First-principles data

We ran PBEsol on Cl3K2Na (P-3m1) (+1.5% biaxial strain parallel to (0001)) and found that its lowest ω_opt(Γ) (< 0 if imaginary) is 75.66 1/cm, its direction-averaged optical dielectric constant is 2.441, its long-wavelength refractive index n∞ averaged over polarisation directions is 1.562 and its linear birefringence (e-ray index minus o-ray index) is 0.000.
When GeSiO4 (C2) is calculated with PBE, the theoretical bandgap energy is 4.03 eV.
Experiment gives VC (Fm-3m) at ambient pressure a volume of 9.14 Å³/atom (diffraction). We ran PET-MAD-S 1.6 (machine-learned potential) on cubic vanadium(IV) carbide (P = 5 GPa) and found that its V/N is 8.7 Å3/atom.
We ran PBE on PbHgSeTe (Pmm2) and found that its E_f is -0.21 eV per atom.
We ran PBE+D3(BJ) on tungsten diarsenide (WAs2) (I4/mmm) (remark: without LO-TO splitting) and found that its maximum zone-center phonon frequency (no LO-TO splitting) is 211 1/cm.
When GeSi3C3Sn (P3m1) (+1.2% biaxial strain in the (11-20) plane) is calculated with PET-OMat-S (machine-learned potential), the strain energy is 3.736 meV/atom and the average in-plane normal stress (+ tensile, − compressive) is 3.399 GPa.
When ScAlN2 (R-3m) is calculated with PBEsol, the V/N is 9.8 Å3/atom.
When SiO2 (P6222) (+1.5% biaxial strain in the (10-10) plane) is calculated with SCAN (remark: doubtful), the direction-averaged hole mass mh (harmonic mean) is 3.039 mₑ.
Measurements on B2BaO6Zr (R3c) find a volume of 13.07 Å³/atom (diffraction). We ran PBEsol on B2BaO6Zr (R-3) and found that its V/N is 13.0 Å3/atom.
When MgZn4CdO6 (P3m1) is calculated with PBEsol+D3(BJ) (remark: doubtful: it includes the strain energy of another functional's geometry), the E_f is -1.58 eV per atom.
We ran PBE on BaIr6NbSi4 (P6/mmm) and found that its N(E) within ~0.4 eV of EF is 0.605 states/eV per atom.
When MgHfSi2O7 (C2) is calculated with PBE, the V/N is 11.7 Å3/atom.
We ran r²SCAN on Ge2Si2V3W (Pm) (+1.5% shear, axes [010] and [100]) and found that its N(E) within ~0.2 eV of EF is 0.581 states/eV per atom, its strain energy is 0.113 meV/atom and its shear stress τ is 0.093 GPa.
When titanium orthosilicate (TiSiO4) (P2/c) (P = 16 GPa) is calculated with PBEsol (remark: doubtful), the direction-averaged hole mass mh (harmonic mean) is 1.526 mₑ.
We ran PBE+U on Eu2PdSi3 (P6/mmm) and found that its largest local spin magnetic moment μ_spin is 6.710 Bohr magnetons.
When ZrSiS (P4/nmm) is measured, the highest zone-centre phonon is 347 cm⁻¹ (tetragonal PbFCl-type, single crystal, 300 K, Raman spectroscopy). When zirconium silicon sulfide (ZrSiS) (P4/nmm) is calculated with LDA (remark: without LO-TO splitting), the maximum zone-center phonon frequency (no LO-TO splitting) is 370 1/cm.